formula, space group, case, lab value, functional, calculated band gap [eV]
hexagonal tungsten silicide, -, -, "WSi2 (hexagonal, P6222): band gap 0.4 eV (film, resistivity vs temperature)", M06-HF, 4.93
Nb2Mo, I4/mmm, -, -, HSE06, 0.00
CsK₃AuCl₃ (cesium potassium gold chloride), Pm3̄m, -, -, r2SCAN, 4.13
TiRu₂CN₂, P3̄m1, -, -, r2SCAN, 0.00
Rb₃KSe₂ (rubidium potassium selenide), P4̄m2, -, -, HSE06, 2.68
burnt lime, -, "+3% uniaxial strain along [110], other dimensions held", "unstrained CaO (Fm-3m): band gap 6.9 eV (direct, optical)", HSE06, 5.17
InGa2Al2N5, Cm, -, -, DD-PBE0, 3.05
NbMo₂C (niobium molybdenum carbide), Cmcm, on the lattice of NbV2C, -, PBEsol, 0.00
CaC₂N₂Se₂, C2/c, "+3.6% uniaxial strain along [010], other dimensions held", -, r2SCAN0, 5.07
SrZn₂P (strontium zinc phosphide), I4̄m2, -, -, LDA, 0.00
SrCaBi₂F₁₀ (strontium calcium bismuth fluoride), C2, -, -, PBEsol, 4.61
Ga₅PAs₄, Imm2, -, "Ga5PAs4 (alloy, F-43m): band gap 1.62 eV (300 K)", HISS+SOC, 2.02